First-principles data

NaAg3Bi2O6 (C2) was studied in HSE06, where its magnetic moment equals 0.0 μB/atom.
Within r2SCAN, LiBeSb (P63mc) is found to have a ΔEf of -0.3 eV/atom.
Within r2SCAN, NaPt3Cd4 (P4/mmm) is found to have a bulk modulus B0 of 108 GPa.
YCuZnAs2 (P3m1) was studied in r2SCAN, where its magnetic moment equals 0.0 μB/atom.
Ba2BeH6 (C2) was studied in r2SCAN, where its ρ equals 3.26 g/cm^3 and its cohesive energy per atom equals 2.94 eV/atom.
PbB26O40 (C2) was studied in HSE06, where its calculated lowest direct bandgap equals 5.48 eV, its calculated band gap with SOC equals 4.34 eV and its ρ equals 2.24 g/cm^3.
Within r²SCAN+U, Mn5O8 (R-3m) is found to have a volume of 14 Å³/atom. When Mn5O8 (C2/m) is measured, the volume is 10.42 Å³/atom (diffraction).
Within r²SCAN+rVV10, vacancy-ordered double perovskite Cs2HfBr6 is found to have a magnetic moment of 0.0 μB/atom.
Within an independent-particle absorption spectrum (r²SCAN+U, shifted to HSE06's gap), Ba2Ni3F12 (P-1) (gap: HSE06, wavelength: 589, thickness: 500) is found to have a calculated absorption onset relative to the band gap of 0.08 eV, an α at λ = 589 nm of 3.52 per μm, a photovoltaic efficiency limit for an absorber thickness of 500 nm of 21.4 %, a refractive index n (λ = 589 nm) of 1.60 and a birefringence at a wavelength of 589 nm of 0.157.
Within PBEsol, EuGaAlS4 (Ama2) is found to have a f → unoccupied band transition energy within Hubbard-I of 2.7 eV.
TaFeGe (Pnma) was studied in r2SCAN, where its ρ equals 11.79 g/cm^3, its E_compound − E_competing phases equals -30 meV/atom, its cohesive energy per atom equals 5.78 eV/atom and its DOS at the Fermi level equals 0.44 per eV per atom.
Within r2SCAN, BiMg2O2(AsO4) (Cmcm) is found to have a ρ of 5.44 g/cm^3 and a cohesive energy per atom of 4.64 eV/atom.